Simulation summary

* Co2B (dicobalt boride) (No. 140): DFT (r2SCAN) a 4.921 angstrom, unit-cell parameter c 4.261 angstrom; vs observed: a = 5.014, c = 4.215 Å
* V2W (No. 227), Mo_{V}, 1/16 substitution: DFT (r2SCAN) a 6.983 angstrom, mean dopant-site bond length (CN = 6) 2.480 angstrom, relative change in mean atomic volume 0.922 %